Simulation summary

Cs2NaPbF6 (Fm-3m); r2SCAN+U; V/N: 18.9 Å³/atom
NaSbO3 (Fddd, No. 70); DFT-r2SCAN; V/N: 13.1 Å³/atom [lab value: NaSbO3 (R-3): volume 12.92 Å³/atom (diffraction)]
Sr2Co2O5 (P4/mbm, No. 127); r2SCAN+U; V/N: 13.0 Å³/atom [lab value: Sr2Co2O5 (Ima2): volume 13.36 Å³/atom (diffraction)]
Tl2HgO2 (C2221, No. 20); r2SCAN+rVV10; V/N: 21.5 Å³/atom
Ge3HS5Cl (P1); r2SCAN+D4; V/N: 25.7 Å³/atom
MnWI5 (C2/m, No. 12); r2SCAN+U+rVV10; V/N: 38.1 Å³/atom
TeO3 (R32, No. 155); DFT-PBE; V/N: 13.5 Å³/atom [lab value: TeO3 (R-3c): volume 11.27 Å³/atom (diffraction)]
LiBiO2 (Cc, No. 9); r2SCAN+rVV10; V/N: 14.3 Å³/atom [lab value: LiBiO2 (Ibam): volume 14.51 Å³/atom (diffraction)]
LaCuOSe (P4/nmm, No. 129); r2SCAN+rVV10; V/N: 17.8 Å³/atom [lab value: volume 18.19 Å³/atom (diffraction)]
Be2ZnP2 (P-3m1, No. 164); DFT-r2SCAN; V/N: 13.6 Å³/atom
HgB2O4 (P21/c); r2SCAN+rVV10; V/N: 11.9 Å³/atom
Na7Mn2Cl8F3 (R-3m, No. 166); r2SCAN+U; V/N: 20.4 Å³/atom
CaSe·2H2O (P4mm, No. 99); r2SCAN+rVV10; V/N: 11.0 Å³/atom
NdAsO4 (I41/amd, No. 141); DFT-r2SCAN; V/N: 14.3 Å³/atom
BaBiTeS2 (P21/m, No. 11); r2SCAN+rVV10; V/N: 29.7 Å³/atom
PtAu (P4/mmm); DFT-r2SCAN; V/N: 16.4 Å³/atom